DFT results

Sn5GeSiC3 (space group Cm, #8) was studied in HSE06 hybrid DFT, where its volume equals 20.0 Å³ per atom.
Within r2SCAN meta-GGA, Pb4SnSe2Te3 (space group R3m) (-4.5% biaxial strain in the (0001) plane) is found to have a volume of 30.7 Å³ per atom.
RuTaNbC (space group P-6m2, #187) was studied in PET-OMAD-S (machine-learned potential), where its volume equals 13.5 Å³ per atom.
CaCs2S2 (space group Ibam, #72) was studied in DFT (PBEsol), where its volume equals 36.5 Å³ per atom.
ZnAlCu2Mg8 (space group P422, #89) (uniaxial [001] strain of -0.5%) was studied in r2SCAN+D3(BJ), where its volume equals 18.4 Å³ per atom.
Within SOGGA, VTiCN (space group P4mm, #99) is found to have a volume of 9.0 Å³ per atom.
HfZrZn2 (space group Fm-3m) was studied in r2SCAN meta-GGA, where its volume equals 18.0 Å³ per atom.
Within EAM (force field), awaruite (FeNi3) is found to have a volume of 11.1 Å³ per atom. Measurements on FeNi3 (Pm-3m) find a volume of 11.14 Å³/atom (diffraction).